Calculated properties

We ran PBEsol+DMFT on Ti3Ir (Fm-3m) (remark: not the ground state) and found that its largest long-lived d-shell local moment in the paramagnetic state is 0.719 Bohr magnetons, its highest instantaneous on-site magnetic moment of the d electrons is 1.793 Bohr magnetons and its quasiparticle mass renormalization is 1.440.
We ran GGA-PBEsol on cubic double perovskite Sr₂ZnWO₆ and found that its theoretical band gap is 2.80 eV.
When Sc₆In₂N (Fm-3m, cubic) (ε_biax = -1.5% in the (111) plane) is calculated with GGA-PBEsol, the atomic volume is 19.1 Å³/atom.
We ran GGA-PBEsol on Nb₅Cd₂ (I4/mmm, tetragonal) and found that its DOS near EF (about ±0.2 eV) is 0.828 states/eV per atom.
When CuMo7 (P4/mmm) is calculated with PET-MAD-S 1.6 (machine-learned potential), the atomic volume is 15.2 Å³/atom.
We ran GGA-PBEsol on FeIr₂ (Fmmm, orthorhombic) and found that its DOS near EF (about ±0.4 eV) is 1.145 states/eV per atom, its largest on-site spin moment is 2.026 Bohr magnetons and its orbital magnetic moment of the most magnetic element is 0.070 Bohr magnetons.
When stannite Cu₂ZnGeSe₄ (I-42m, tetragonal) is calculated with HSE06 hybrid DFT, the theoretical minimum direct band gap is 0.822 eV. Experiment gives Cu2ZnGeSe4 (I-4) a band gap of 1.38 eV (powder, diffuse reflectance).
We ran HSE06 hybrid DFT on Ga₂STe₂ (Imm2, orthorhombic) (ε_biax = -0.75% in the (100) plane) and found that its atomic volume is 29.0 Å³/atom.